DFT-PBEsol predicts that MgZn5O6 (No. 21) (uniaxial strain ∥ [001]: -3%) has an atomic volume of 11.8 Å³/atom.
PBE+D3(BJ) predicts that InGaSeTe (No. 160) has a lowest ω_opt(Γ) (< 0 if imaginary) of 40.78 cm-1.
GLLB-SC gives HfTiSn2S8 (No. 12) an electron effective mass of 0.27 m_e.
PET-OMat-S (machine-learned potential) gives Ruddlesden-Popper strontium orthotitanate (No. 139) an atomic volume of 13.9 Å³/atom. Experimentally, it has a volume of 13.58 Å³/atom (diffraction).
DFT-PBE gives Sr4ScNbO8 (No. 12) a formation energy of -3.02 eV per atom.
PBE+D3(BJ) gives berndtite (tin disulfide) (No. 164) (at a pressure of 1.5 GPa) (remark: without LO-TO splitting) an ω_max(Γ) of 336 cm-1. Experimentally, SnS2 (P-3m1) at ambient pressure has a highest zone-centre phonon of 339 cm⁻¹ (single crystal, room-temperature far-infrared reflectivity).
DFT (r2SCAN) predicts that LaSi2TaO8 (No. 119) (at a pressure of 5 GPa) has a lowest ω_opt(Γ) (< 0 if imaginary) of 61.26 cm-1.
DFT-PBE predicts that Fe3NiSi (P213) has a theoretical lowest unoccupied minus highest occupied band energy on the Brillouin-zone sampling grid (can exceed the band gap, 0 if smaller than 0.1 eV) of 0.00 eV.
GLLB-SC gives SiGe (I-4m2) (-2.4% biaxial strain in the (001) plane, other dimensions held) an electron effective mass of 0.26 m_e.
DFT (r2SCAN) predicts that LuTiSi2O7 (No. 15) has a D_calc of 4.986 g cm⁻³, a nearest-neighbor distance averaged over all atoms of 1.717 angstrom, a cell length a of 10.23 angstrom, a b of 8.641 angstrom, a cell length c of 6.605 angstrom and a ∠(a, c) of the conventional cell of 116.8 degrees.
DFT-PBE gives δ-AuSn an atomic volume of 23.9 Å³/atom. Experiment gives it a volume of 22.35 Å³/atom (diffraction).
DFT-PBEsol gives In6GaSbAs6 (No. 160) (at a pressure of 1.5 GPa) an atomic volume of 27.6 Å³/atom.
MS2 gives W2Ta2Ge3Si5 (No. 6) (remark: doubtful: it includes the strain energy of another functional's geometry) a formation energy of -0.19 eV per atom.
DFT (r2SCAN) predicts that PdPt2Co3O6 (No. 12) (at a pressure of 8 GPa) has a longest center-to-vertex distance in the Co coordination polyhedron of 1.882 angstrom and a ΔV/V_0 of -2.995 %.
rev-vdW-DF2 predicts that TaNBr (No. 160) (at a pressure of 1 GPa) has an atomic volume of 15.9 Å³/atom.
DFT (LDA) predicts that YSi2TaO8 (I-4m2) has a directionally averaged hole effective mass (harmonic mean) of 2.384 m_e.
PBE+D3(BJ) predicts that HfSSe (No. 186) has an atomic volume of 22.8 Å³/atom.
PBE+U predicts that LiCr2F7 (No. 15) has a maximum local spin moment of 2.920 μ_B.
DFT-PBEsol predicts that ZrTaN2 (No. 164) has a N(E) within ~0.2 eV of E_F of 0.424 states/eV per atom and an average v_F of 4.938 10⁵ m/s.
TPSS gives monoclinic indium germanate (uniaxial strain ∥ [010]: +1%) a directionally averaged hole effective mass (harmonic mean) of 1.311 m_e.
DFT (r2SCAN) predicts that In2GaYN4 (No. 6) (uniaxial strain ∥ [001]: +2%) has an electron effective mass of 0.13 m_e.
DFT (r2SCAN) predicts that Ge2Si5C5 (P3m1) (remark: doubtful: it includes the strain energy of another functional's geometry) has a formation energy of 0.88 eV per atom.
DFT-PBEsol predicts that MgCdSSe (No. 156) (biaxially strained by -2.4% in the (10-10) plane) (remark: doubtful) has a mean clamped-ion dielectric constant of 5.684 and a long-wavelength index of refraction (isotropic average) of 2.384.
DFT (LDA) predicts that NbMoReWS8 (Pmm2) (+2% biaxial strain in the (010) plane) has a theoretical energy band gap of 0.00 eV.
rev-vdW-DF2 gives Pb4SiC3 (No. 156) (at a pressure of 6 GPa) an atomic volume of 19.1 Å³/atom.
SevenNet-l3i5 (machine-learned potential) gives PbLiOF (No. 129) a lowest ω_opt(Γ) (< 0 if imaginary) of -94.62 cm-1.
DFT-PBEsol gives SrSc2ZrO6 (P4/mmm) (on the lattice of SrSc2TiO6) a nearest-neighbor distance averaged over all atoms of 2.123 angstrom and a mean Zr-site bond distance (CN = 12) of 2.605 angstrom.
DFT-PBE gives Ge5STe4 (No. 8) (biaxially strained by +2.4% in the (001) plane) an electron effective mass of 0.22 m_e.
vdW-DF-cx predicts that Zn4ZrGeSi2N8 (No. 1) has a formation energy of -0.95 eV per atom.
GW (G0W0 from PBE) predicts that cubic perovskite potassium tantalate (uniaxial strain ∥ [111]: -3%) has a theoretical energy band gap of 3.24 eV. In experiments on unstrained KTaO3 (Pm-3m), the band gap is 3.6 eV (powder, diffuse reflectance absorption spectroscopy).
DFT (r2SCAN) predicts that Sc2YN3 (No. 71) (remark: doubtful) has an electron effective mass of 0.23 m_e.
PET-OMAD-S (machine-learned potential) gives ZrWNbC3 (P3m1) (remark: without LO-TO splitting) an ω_max(Γ) of 678 cm-1.